Simulation summary

AgCd (Fd-3m) by r2SCAN (remark: without LO-TO splitting) => top zone-centre optical mode 133 cm^-1
Ge2As2Te5 (P-3m1) by rVV10 (remark: without LO-TO splitting) => top zone-centre optical mode 176 cm^-1
YAuOSe (R3m) by MACE-MPA-0 (machine-learned potential) (remark: without LO-TO splitting) => top zone-centre optical mode 236 cm^-1
AgCuO (Cmme) by PBE (remark: without LO-TO splitting) => top zone-centre optical mode 652 cm^-1
Rb2TeBr6 (Fm-3m), at the lattice parameters of Rb2TeCl6 by PBEsol (remark: without LO-TO splitting) => top zone-centre optical mode 230 cm^-1
AlGa4InN6 (P3m1) by GFN1-xTB (tight binding) (remark: without LO-TO splitting) => top zone-centre optical mode 518 cm^-1
GaIn2Te3 (P-3m1) by PET-OMAD-S (machine-learned potential) (remark: without LO-TO splitting) => top zone-centre optical mode 123 cm^-1
MgSiO3 (C2/m), +2.25% uniaxial strain along [010] by SevenNet-0 (machine-learned potential) (remark: without LO-TO splitting) => top zone-centre optical mode 1003 cm^-1 [measured: unstrained MgSiO3 (R-3): highest zone-centre phonon = 802 cm⁻¹ (powder, 293 K, Raman spectroscopy)]
Nowotny–Juza ZnLiN by CHGNet 0.3.0 (machine-learned potential) (remark: without LO-TO splitting) => top zone-centre optical mode 357 cm^-1
NaAsSTe (Pmm2) by PET-OMAD-S (machine-learned potential) (remark: without LO-TO splitting) => top zone-centre optical mode 331 cm^-1
ZrPbO3 (Amm2), biaxially strained by -1.5% in the (100) plane by PET-MAD-S 1.6 (machine-learned potential) (remark: without LO-TO splitting) => top zone-centre optical mode 592 cm^-1
Na2WS4 (Fd-3m) by PET-MAD-S 1.6 (machine-learned potential) (remark: without LO-TO splitting) => top zone-centre optical mode 476 cm^-1
SnTiCa2O6 (P4/mmm) by SevenNet-l3i5+D3(BJ) (machine-learned potential) (remark: without LO-TO splitting) => top zone-centre optical mode 814 cm^-1
Al2CuNi (P4/mmm), biaxially strained by +3% in the (001) plane by PBE (remark: without LO-TO splitting) => top zone-centre optical mode 367 cm^-1
ordered Ge0.375Si0.625 (Cmm2), at a pressure of 6 GPa by Tersoff (force field) (remark: without LO-TO splitting) => top zone-centre optical mode 559 cm^-1
ThLa (Pm-3m) by PET-OMat-S (machine-learned potential) (remark: without LO-TO splitting) => top zone-centre optical mode 75 cm^-1
NiAs-type SnIr (P6_3/mmc) by PBEsol (remark: without LO-TO splitting) => top zone-centre optical mode 177 cm^-1
Ni9PtFe2 (P4/mmm) by MACE-MPA-0 (machine-learned potential) (remark: without LO-TO splitting) => top zone-centre optical mode 257 cm^-1
alpha-CsCl (Pm-3m), at a pressure of 1.5 GPa by LDA (remark: without LO-TO splitting) => top zone-centre optical mode 129 cm^-1 [measured: CsCl (Pm-3m): highest zone-centre phonon = 101 cm⁻¹ (film, far-infrared transmission)]
RuNb (P4/mmm), -0.5% uniaxial deformation along [110] by SevenNet-0 (machine-learned potential) (remark: without LO-TO splitting) => top zone-centre optical mode 54 cm^-1
Ruddlesden-Popper Sr2SnO4 (I4/mmm), +2.4% biaxial strain in the (100) plane, other dimensions held by SevenNet-0 (machine-learned potential) (remark: without LO-TO splitting) => top zone-centre optical mode 636 cm^-1
nickeline (NiAs) by PBEsol (remark: without LO-TO splitting) => top zone-centre optical mode 298 cm^-1
In2SbBi (P4mm), at a pressure of 6 GPa by PBE+D3(BJ) (remark: without LO-TO splitting) => top zone-centre optical mode 141 cm^-1
CaF2-type CoSi2 by PBEsol (remark: without LO-TO splitting) => top zone-centre optical mode 345 cm^-1